With DFT (PBEsol), we obtain for Zr_Hf in ScHfP2 (scandium hafnium phosphide) in I41/amd (on 1 of 8 sublattice sites) a density of states within about 0.4 eV of the Fermi level of 0.316 states/eV per atom. With DFT (PBEsol), we obtain for Ca4LaSe5 (calcium lanthanum selenide) in I4/mmm a calculated band gap of 0.0 eV. Calculations on Ti_Au^{0} (site 2 of 5) in Ti-Au compound TiAu9 in C2/m (30-atom supercell, Au-rich conditions) with DFT (PBEsol) yield a formation energy of 0.0 eV. With r2SCAN meta-GGA, we obtain for KRb5Au2Br4 (potassium rubidium gold bromide) in C2/m an elastic Debye temperature of 124.5 K. Calculations on Fe3NiB2 in Fmm2 with optB86b-vdW yield a net magnetic moment of 1.0 μB per atom. With HSEsol, we obtain for Co2FeSi (cobalt iron silicide) in Fm-3m a density of states within about 0.4 eV of the Fermi level of 0.113 states/eV per atom, a spin polarisation near the Fermi level of 99.91 % and a largest spin moment on one atom of 3.304 μB. As measured, it has an ordered moment of 2.6 μB (L2_1 full Heusler, for Fe, 300 K, XMCD at L2). With DFT-LDA, we obtain for a 2D sheet of SbSe2 in P-3m1 (1L nanosheet) a work function of 5.4 eV. Calculations on Ca5H5BrCl9 in P1 (two solute atoms far from each other) with DFT (PBEsol) yield a lattice constant a of 10.78 Å, a lattice constant b of 10.88 Å, a lattice constant c of 11.03 Å and a shortest distance between the two Br atoms of 6.880 Å. With DFT (PBEsol), we obtain for elemental manganese in P63/mmc a lattice constant a of 2.453 Å, a lattice constant c of 7.920 Å, a density of 8.842 g/cm³, a mean distance to the nearest neighbour of 2.434 Å and a shortest distance between two atoms of 2.434 Å. In the lab, Mn (I-43m) shows a density of 7.3 g/cm³ (300 K). With HSE06 hybrid DFT, we obtain for Zr3TaWC5 (zirconium tantalum tungsten carbide) in R3m a density of states within about 0.4 eV of the Fermi level of 0.205 states/eV per atom. With DFT (PBEsol), we obtain for La_Ba (10-fold site) in Ba3VO5 (barium vanadium oxide) in I4/mcm (on 1 of 12 sublattice sites) a density of states within about 0.4 eV of the Fermi level of 0.311 states/eV per atom, a spin polarisation near the Fermi level of 73.03 %, a net spin moment of the cell of 4.998 μB and a largest spin moment on one atom of 0.794 μB. With r2SCAN meta-GGA, we obtain for Ba2CuP2O8 in C2/m (remark: not the ground state) a volume of 16 Å³ per atom. Calculations on the (11-20) face of NaLiZnTe2 (sodium lithium zinc telluride) in P3m1 (slab thickness = 13.3 Å) with HSE06 hybrid DFT yield an electron affinity of 2.9 eV. With DFT (PBEsol), we obtain for CdIn4As4Se in R3m a volume of 28 Å³ per atom. With r2SCAN meta-GGA, we obtain for Zr_Nb in Ti3NbAl2C2 (titanium niobium aluminum carbide) in P3m1 (on 1 of 4 sublattice sites) a substitution energy of 0.2 eV. With vdW-DF2, we obtain for Rb_Cs in CsAgCl3 (cesium silver chloride) in I4/mmm (on 1 of 6 sublattice sites) a density of states within about 0.4 eV of the Fermi level of 0.280 states/eV per atom. With r2SCAN meta-GGA, we obtain for Zn3CdHg6S4Te6 in Pm a calculated band gap of 0.0 eV. With DFT (PBEsol), we obtain for the (010) face of V-Ni compound V5Ni in Cmmm (slab thickness = 6.0 Å) a surface energy of 3.2 J/m². Calculations on Hg3InGa2Te3I3 in P31m with DFT-LDA (remark: doubtful) yield a mean electron effective mass of 0.11 electron masses. Calculations on a 2D sheet of ZrSe2I2 in C2/m (4L) with r2SCAN+D3(BJ) yield an electron affinity of 4.5 eV. Calculations on the (11-20) surface of SrGa2Si2 in P-3m1 (6.3 Å film) with PET-OMat-S (machine-learned potential) yield a surface energy of 0.6 J/m². Calculations on the Fe-Co-Ga compound FeCo3Ga4 in P4/mmm with HSE06 hybrid DFT yield a density of states within about 0.4 eV of the Fermi level of 0.294 states/eV per atom, a spin polarisation near the Fermi level of -24.76 % and a largest spin moment on one atom of 3.118 μB. With HSE06 hybrid DFT, we obtain for the Ti-Pd-Pt-In compound Ti3Pd2PtIn3 in P-62m a formation energy of -0.6 eV per atom. Calculations on the inverse Heusler Fe2CoAl (110) surface (slab thickness = 6.0 Å) with PBEsol+SOC yield a density of states within about 0.2 eV of the Fermi level of 0.952 states/eV per atom, a largest spin moment on one atom of 2.540 μB and a largest orbital moment on one atom, in size of 0.069 μB.